Calculated properties

When BeZnS<sub>2</sub> (R3m, No. 160) (biaxial ε<sub>∥</sub> = +3%, (0001) plane) is calculated with MACE-MPA-0 (machine-learned potential), the volume is 18.1 Å³/atom.

We ran PBE on Sr<sub>2</sub>ZrHfO<sub>6</sub> (I4/m, No. 87) and found that its volume is 14.1 Å³/atom.

We ran SevenNet-l3i5 (machine-learned potential) on Li<sub>2</sub>TaNbO<sub>6</sub> (R-3, No. 148) (uniaxial strain ε = -1.5% along [1-100]) and found that its volume is 10.9 Å³/atom.

We ran MS2 on PtHg2 (P4/mmm) (+3% uniaxial strain along [110]) and found that its volume is 21.9 Å³/atom. In experiments on unstrained PtHg2 (P4/mmm), the volume is 21.33 Å³/atom (diffraction).

We ran PET-MAD-S 1.6 (machine-learned potential) on HZO (HfZrO<sub>4</sub>) (P-4m2, No. 115) (biaxial ε<sub>∥</sub> = -0.8%, (001) plane) and found that its volume is 11.1 Å³/atom.

We ran PBE on KGeAsBr₂ (No. 187) (under 1.5 GPa pressure) and found that its volume is 31.4 Å³/atom.

We ran MACE-MPA-0 (machine-learned potential) on Y4Bi3Sb (Pm-3m) and found that its volume is 31.5 Å³/atom.

When P<sub>2</sub>Pd (I4/mmm, No. 139) is calculated with vdW-DF-C09, the volume is 15.0 Å³/atom.